With DFT-PBEsol, we obtain for orthorhombic ordered Mg0.25Cd0.5Zn0.25Se (#38) a harmonic average of the effective mass of holes over crystal directions of 0.234 m_0, an arithmetic mean of the Voigt and Reuss shear moduli of 17.54 GPa, a Hill-averaged Young's modulus of 47.40 GPa, a νH of 0.352 and an aggregate compressional wave velocity VP of 3.908 km s⁻¹. Calculations on rhombohedral SrCaNH (#160) with DFT-PBEsol yield an arithmetic mean of the Voigt and Reuss shear moduli of 34.39 GPa, a Hill-averaged Young's modulus of 83.66 GPa, an elastic constant C11 of 119.8 GPa, an elastic constant C12 of 31.16 GPa and an elastic constant C13 of 20.95 GPa. With HSE06+D3, we obtain for CS14 (R-3m) (remark: without LO-TO splitting) a highest-frequency Γ mode without LO–TO splitting of 1569 cm^-1. With DFT-PBEsol, we obtain for orthorhombic HfTaNbAl9 (#42) a volume per atom of 16.0 Å3/atom. With DFT-HSE06, we obtain for cubic IrRhAgGa (#216) a bulk modulus B of 208 GPa. With DFT-HSE06, we obtain for monoclinic Ga2AlB3N2P4 (#8) ((001)-plane biaxial strain: +1.5%, cell clamped out of plane) a frequency of the lowest Γ-point optical mode (negative values denote imaginary frequencies) of 105.0 cm^-1. Calculations on trigonal In3Al3Sb2As4 (#156) (-1% isotropic strain within the (11-20) plane) with DFT-r2SCAN yield a strain energy per atom of 2.126 meV/atom and an average of the two in-plane principal stresses (tension taken as positive) of -1.233 GPa. With optB88-vdW, we obtain for BiSbSe3 (Pmn21) a formation enthalpy of -0.32 eV per atom. With DFT-HSE06, we obtain for orthorhombic Cr4N (#65) (under 7.5 GPa pressure) a volume per atom of 9.8 Å3/atom. With DFT-r2SCAN, we obtain for orthorhombic La3Al2 (#71) a volume per atom of 29.2 Å3/atom. Calculations on monoclinic NaAg2TiF7 (#8) with DFT-PBEsol yield a θD from elastic constants of 241.5 K. With DFT (LDA), we obtain for In7As2Sb5 (R3m) (remark: doubtful: it includes the strain energy of another functional's geometry) a formation enthalpy of -0.11 eV per atom. Calculations on Ba2ZrSnO6 (Fm-3m) (at 2 GPa) with MS-B86bl yield a calculated electronic band gap of 4.37 eV. In experiments on BaZr0.5Sn0.5O3 (alloy, Pm-3m) at ambient pressure, the band gap is 4.2 eV (UV-vis diffuse reflectance at room temperature). Calculations on tetragonal ordered Mg0.5Cd0.25Zn0.25Se (#111) with r²SCAN+D3(BJ)-ATM (remark: without LO-TO splitting) yield a highest-frequency Γ mode without LO–TO splitting of 301 cm^-1. Calculations on cubic Mn3Pb (#225) with vdW-DF-cx (remark: not the ground state; doubtful: it includes the strain energy of another functional's geometry) yield a formation enthalpy of 0.71 eV per atom. With BEEF-vdW, we obtain for HgPb3S2Se2 (Pmm2) (remark: without LO-TO splitting) a highest-frequency Γ mode without LO–TO splitting of 189 cm^-1. With PET-OMAD-S (machine-learned potential), we obtain for tetragonal ordered KMg0.5Zn0.5As (#115) a frequency of the lowest Γ-point optical mode (negative values denote imaginary frequencies) of 92.87 cm^-1, a Tr(κL)/3 at 300 K of 2.127 W m⁻¹ K⁻¹, a lattice contribution to the thermal conductivity normal to the c axis at 300 K of 2.709 W m⁻¹ K⁻¹, a lattice contribution to the c-axis thermal conductivity at 300 K of 0.964 W m⁻¹ K⁻¹ and an isotopically pure lattice thermal conductivity κ_pure at 300 K, averaged over x, y and z of 2.147 W m⁻¹ K⁻¹. Calculations on BeMg2ZnS4 (P-42m) with DFT-PBEsol yield a bulk modulus B of 71 GPa. Calculations on tetragonal ordered Cs0.5Rb1.5S (#115) with DFT-r2SCAN yield a calculated electronic band gap of 2.23 eV. Calculations on cubic NbWMo2 (#216) with DFT (LDA) yield a volume per atom of 15.7 Å3/atom. With optPBE-vdW, we obtain for orthorhombic PbZrO3 (#74) a volume per atom of 14.5 Å3/atom. In experiments on PbZrO3 (Pbam), the volume is 14.25 Å³/atom (300 K, diffraction). Calculations on tetragonal RhCu2Al (#123) with vdW-DF (remark: without LO-TO splitting) yield a highest-frequency Γ mode without LO–TO splitting of 272 cm^-1. With DFT-HSE06, we obtain for rhombohedral BaHfTe3 (#167) a volumetric mass density of 6.649 g/cm3, a ⟨dNN⟩ of 2.973 Å, a lattice parameter along the a axis of 8.052 Å, a c lattice constant of 18.65 Å and an average Te-site bond length (2 nearest neighbors) of 2.862 Å. Calculations on trigonal Lu3As2S (#164) (at the lattice parameters of Sc3As2S) with DFT-r2SCAN yield a bulk resistivity × MFP, c direction of 24.17 10⁻¹⁶ Ω m². With PET-OMAD-S (machine-learned potential), we obtain for V2MoCr (Fm-3m) an arithmetic mean of the Voigt and Reuss shear moduli of 48.31 GPa, a Hill-averaged Young's modulus of 134.7 GPa, an elastic constant C11 of 335.5 GPa, an elastic constant C12 of 149.6 GPa, an elastic constant C44 of 30.18 GPa and a νH of 0.394. Calculations on MgGa2PbN4 (I-42m) with r²SCANh yield a calculated lowest direct bandgap of 1.488 eV. Calculations on wurtzite-kesterite Cu2ZnSiS4 (-0.75% isotropic strain within the (001) plane) with DFT-HSE06 yield a calculated electronic band gap of 3.12 eV. Experimentally, unstrained Cu2ZnSiS4 (orthorhombic, wurtzite-derived, Pmn21) has a band gap of 3.04 eV. With vdW-DF-C09, we obtain for orthorhombic Hf3Rh6Zn2Ga (#71) (remark: doubtful: it includes the strain energy of another functional's geometry) an enthalpy of mixing ΔH_mix from the Fm-3m end members HfRh2Zn and HfRh2Ga of -4.293 meV/atom. Calculations on Mg3ZnSn2O8 (R-3m) with DFT-PBEsol (remark: doubtful) yield a relative permittivity εr (electronic contribution, averaged over directions) of 4.301 and a mean long-wavelength refractive index of 2.074. Calculations on tetragonal ordered Cd0.25Hg0.75Te (#121) with PET-OMat-S (machine-learned potential) (remark: without LO-TO splitting) yield a highest-frequency Γ mode without LO–TO splitting of 136 cm^-1. Calculations on rhombohedral SrGaB2O6 (#148) (+1% isotropic strain within the (0001) plane) with DFT-r2SCAN (remark: without LO-TO splitting) yield a highest-frequency Γ mode without LO–TO splitting of 1224 cm^-1. With DFT-r2SCAN, we obtain for monoclinic NbNiPt (#15) (+1.5% isotropic strain within the (001) plane) a lattice parameter along the a axis of 4.788 Å, a b-axis lattice constant of 8.308 Å, a c lattice constant of 4.727 Å, a volumetric mass density of 13.06 g/cm3, a ⟨dNN⟩ of 2.709 Å and a shortest center-to-vertex distance in the Pt coordination polyhedron of 2.719 Å.